First-principles data

- SrAg2F6 (No. 11): r²SCAN energy separation to the next valence band of the same spin 0.00 eV
- Ba2In2O5 (No. 123): HSE06 theoretical lowest direct bandgap 2.31 eV, theoretical band gap with SOC 1.45 eV; vs observed: Ba2In2O5 (Ima2): optical gap = 2.94 eV (at an unstated temperature, by diffuse reflectance spectroscopy, on a polycrystal)
- NdPd2As2 (No. 139): r²SCAN DOS at the Fermi level 0.28 per eV per atom
- Co2NiRh (No. 119): r²SCAN normalized volume derivative of the magnetic moment, (V/M)(dM/dV) 0.49, bulk modulus B 219 GPa
- Nd2Cu(SO4)2(TeO3)2 (No. 2): r²SCAN stiffness coefficient c45 7.3 GPa, stiffness coefficient c46 -4.5 GPa, stiffness coefficient c56 3.9 GPa
- Li2ZrGeTe4 (P2/m): r²SCAN+rVV10 real relative permittivity (n² − k²) at 633 nm 8.7, imaginary part of the relative permittivity at 633 nm 9.6
- BaRh2Sn2 (No. 70): r²SCAN (ρλ)_max (worst transport axis) 29.2 ×10⁻¹⁶ Ω m²
- LuCo2CmO6 (Pmc21): r²SCAN+U formation energy relative to the convex hull 43 meV atom⁻¹, calculated density 10.07 g/cm3, total magnetization 0.00 μB per formula unit, formation energy E_f calculated with spin–orbit coupling (SOC) -2.479 eV/atom
- CaAu6In5 (No. 12): r²SCAN theoretical electronic band gap 0.00 eV
- CaTa4N6 (Cmcm): r²SCAN hyperbolic bandwidth 0.00 eV, average interband contribution to Im(ε) in the 800–2500 nm range 18
- Li2CuPa2S6 (No. 12): HSE06 theoretical lowest direct bandgap 1.32 eV
- Y6Au2S (No. 14): r²SCAN magnetic polarization J 0.059 T, spin polarization at the Fermi level 3 %
- La2TiN3 (No. 15): r²SCAN shortest Ti–N bond length 1.90 Å, shortest La–N bond length 2.56 Å
- V2GaN (No. 194): r²SCAN cell volume per atom 11.7 Å3/atom
- PaRuPt2 (No. 123): r²SCAN reflectivity (450 nm) 51 %, reflectivity (550 nm) 48 %, reflectivity (633 nm) 46 %, reflectivity (650 nm) 47 %
- Fe2GeO5 (P-1): r²SCAN+U shifted to the HSE06 gap n(0) 2.07, optical dielectric constant 4.29, n at 589 nm 2.15, birefringence in the long-wavelength limit 0.083, Δn(589 nm) 0.098, Abbe number 17
- HfZrSi (No. 46): r²SCAN real relative permittivity (n² − k²) at 633 nm 4.3, imaginary part of the relative permittivity at 633 nm 19
- BaAlUO5 (No. 15): r²SCAN+U me* 4.30 mₑ
- Ti2RuPt (No. 123): r²SCAN shortest Ti–Ru bond length 2.68 Å, shortest Ti–Pt bond length 2.71 Å
- FeAuZn (No. 129): r²SCAN DOS at the Fermi level 0.37 per eV per atom
- BaAu2F8 (No. 82): r²SCAN + spin-orbit coupling VB spin splitting 16 meV, linear spin-splitting coefficient for holes 0.07 eV Å, CB spin splitting 6 meV, conduction-band spin-splitting constant α 0.05 eV Å
- Pb2IrBr8 (No. 2): HSE06 theoretical electronic band gap 0.67 eV
- LiCa2IO6 (No. 14): r²SCAN stiffness coefficient c46 2.4 GPa
- MnRh6Ga5 (Cmmm): r²SCAN avg. Bader vol. (Mn) 10.0 Å³, avg. Bader vol. (Rh) 16.4 Å³, avg. Bader vol. (Ga) 10.9 Å³
- LaNiIn (C2/m): r²SCAN mean Bader effective charge QB of La 1.28 e, mean Bader effective charge QB of Ni -0.81 e, mean Bader effective charge QB of In -0.47 e
- MgAl2Se4 (No. 82): r²SCAN+rVV10 bulk modulus B 40.5 GPa
- Zn3O(SO4)2 (P21/m): r²SCAN + spin-orbit coupling r2SCAN Eg w/ SOC 4.17 eV
- Sr3P2 (I-42d): r²SCAN+rVV10 electron eff. mass (ab plane) 0.42 mₑ, electron effective mass along c 0.25 mₑ
- Zn3InAlO6 (No. 160): r²SCAN avg. Bader vol. (Zn) 10.3 Å³, avg. Bader vol. (In) 11.5 Å³, avg. Bader vol. (Al) 3.5 Å³, avg. Bader vol. (O) 13.3 Å³
- Sc2SbTe (P63/mmc): r²SCAN+rVV10 average interband contribution to Im(ε) in the 800–2500 nm range 13
- MoRh2 (No. 62): r²SCAN cell volume per atom 14.2 Å3/atom
- Hf2Ta5Co6 (No. 166): r²SCAN absolute value of eQV_zz/h at the cobalt nucleus 32.2 MHz, max. NQR freq. (Co) 6.67 MHz